DFT results

At the r²SCAN level, Pd2Ag3LiH4 (010) (space group Amm2) (thickness t = 4.6 Å) shows a density of electronic states g(E) within roughly 0.2 eV on either side of the Fermi level of 0.114 states/eV per atom.
At the PBE level, the (11-20) surface of AlGaP2 (space group P3m1) (5.8 Å film) shows a mean nearest-neighbour (NN) spacing of 2.347 Å, a film thickness t from the outermost nuclear positions of 4.257 Å and a closest atom–atom distance of 2.314 Å.
At the PBEsol level, AlAgCu2Li4 (space group R-3m) shows a theoretical E_g of 0.00 eV.
At the PBE+D3(BJ) level, a sheet of VPBr (space group P3m1) (1 layer) shows a mean nearest-neighbour (NN) spacing of 2.433 Å, an out-of-plane distance between the outermost atoms of 2.978 Å and an a of 3.438 Å.
At the PBEsol level, AlInPSb (space group P3m1) shows a theoretical E_LUMO − E_HOMO of 0.037 eV.
Measurements on TaYO4 (P2/c) find an optical gap of 5.1 eV (at an unstated temperature, from absorption and luminescence, on a powder). According to HSE06@PBE, M'-TaYO4 (010) (space group P2/c) (thickness t = 5.4 Å) has a theoretical E_g of 6.64 eV.
At the PBEsol level, a neutral native cobalt interstitial in Al6CoRu3 (space group P3m1) (30-atom cell, chemical potentials of the pure elements) shows a formation enthalpy of -1.79 eV.
At the PBE level, substitutional selenium on the phosphorus site (site 2 of 2) in In3P2As (space group P3m1) (dopant: Se, 25%) shows an a of 4.325 Å, a c-axis lattice parameter of 10.63 Å, a ⟨d⟩ from the doped site to its 4 NNs of 2.757 Å and a ΔV/V (per-atom volumes) of 5.178 %.
According to PBEsol, the (110) surface of CoAgAl2 (space group P4/mmm) (4.0 Å film) has a density of electronic states g(E) within roughly 0.2 eV on either side of the Fermi level of 0.681 states/eV per atom and a highest spin moment of any atom of 0.512 Bohr magnetons.
At the HSE06@PBE level, PbSO3 (010) (space group P21/m) (thickness t = 10.6 Å) shows an ionization potential (IP) of 6.92 eV.
According to rev-vdW-DF2, Sb substituting for Se in WMoSe2Te2 (space group P-6m2) (25% Sb) has an a of 3.423 Å, a c-axis lattice parameter of 13.70 Å, a ⟨d⟩ from the doped site to its 3 NNs of 2.859 Å and a ΔV/V (per-atom volumes) of 1.396 %.
According to rev-vdW-DF2, a free-standing 2D crystal of CdI2-type FeBr2 (3 monolayers) has a density of electronic states g(E) within roughly 0.2 eV on either side of the Fermi level of 0.938 states/eV per atom, a near-E_F spin polarization of -100 % and a highest spin moment of any atom of 3.452 Bohr magnetons.
At the r²SCAN level, substitutional oxygen on the nitrogen site in NbTaN2 (space group P-6) (1 out of 18) (remark: doubtful: it includes the strain energy of another functional's geometry) shows a substitution energy of -0.93 eV.
At the optB88-vdW level, In2PAs (space group P3m1) shows a theoretical E_LUMO − E_HOMO of 0.000 eV.
At the vdW-DF-cx level, fcc Ti shows a density of electronic states g(E) within roughly 0.2 eV on either side of the Fermi level of 1.743 states/eV per atom and a mean Fermi velocity ⟨v_F⟩ of 3.367 10⁵ m/s.
At the r²SCAN level, a neutral mercury monovacancy in HgP4 (space group P21/c) (40-atom simulation cell) shows a mean outward displacement of first-shell atoms from the defect site of -0.220 Å and a largest host-atom relaxation distance of 0.566 Å.
According to PBEsol, AlGa3P2As2 (space group R3m) has an average volume per atom of 21.4 Å3/atom.
At the PBE level, neutral lithium in an interstitial position in Cd5SSe4 (space group Imm2) (30-atom cell, chemical potentials of the pure elements) shows a formation enthalpy of -0.52 eV.
At the PBE level, a neutral Ti vacancy in Ba2PbTiO6 (space group P4mm) (40-atom cell) shows a net spin magnetization integrated over the cell of 4 Bohr magnetons and a highest spin moment of any atom of 0.859 Bohr magnetons.
At the revPBE level, a neutral magnesium monovacancy in ZnMg2O3 (space group P-3m1) (24-atom simulation cell) shows a theoretical largest energy gap near the Fermi level of 2.964 eV and a theoretical E_LUMO − E_HOMO of 0.000 eV.
At the r²SCAN level, a neutral silicon monovacancy (site 2 of 2) in Si2SnGeO8 (space group Cmm2) (24-atom simulation cell) shows a net spin magnetization integrated over the cell of 4 Bohr magnetons and a highest spin moment of any atom of 0.544 Bohr magnetons.
According to PBE, CsCl-type AlNi (110) (thickness t = 6.1 Å) (remark: doubtful: it includes the strain energy of another functional's geometry) has a γ_surf of 1.54 J/m².
According to LDA, a free-standing 2D crystal of MgH4ZnO4 (space group P2/m) (1L) has a CBM depth below vacuum of 0.95 eV.
According to PBE+D3(BJ), a sheet of WReS2Te2 (space group Pm) (2 layers) has a cleavage energy E_cl of 0.57 J/m².
According to PW91, a neutral titanium monovacancy (next to 2 C and 4 N) in Ti2CN (space group P4/mmm) (32-atom simulation cell) has a density of electronic states g(E) within roughly 0.4 eV on either side of the Fermi level of 0.245 states/eV per atom.
At the r2SCAN+D3(BJ) level, a free-standing 2D crystal of Cd2AsI (space group P3m1) (3 monolayers) (remark: doubtful) shows an E_vac − E_F of 3.84 eV.
According to r²SCAN, substitutional phosphorus on the sulfur site (site 3 of 3) in MoWS3Se (space group P3m1) (dopant: P, 16.7%) (remark: doubtful) has a net spin magnetization integrated over the cell of 0.329 Bohr magnetons and a highest spin moment of any atom of 0.118 Bohr magnetons.
At the r²SCAN level, Ti2CS (space group P63/mmc) shows a density of electronic states g(E) within roughly 0.2 eV on either side of the Fermi level of 0.257 states/eV per atom.
At the PBEsol level, SiGe (space group Iba2) shows a density of electronic states g(E) within roughly 0.4 eV on either side of the Fermi level of 0.148 states/eV per atom.
At the PBE+D3(BJ) level, W2Nb2S7Se (space group Pm) shows an E_form of -1.02 eV atom⁻¹.
At the r²SCAN level, NiCrTe2 (11-20) (space group P-3m1) (thickness t = 4.0 Å) (remark: doubtful) shows a net magnetization of 0.50 μ_B/atom.
According to r²SCAN, SnRuSrBaO6 (space group I-4) (remark: doubtful: it includes the strain energy of another functional's geometry) has an E_form of -2.19 eV atom⁻¹.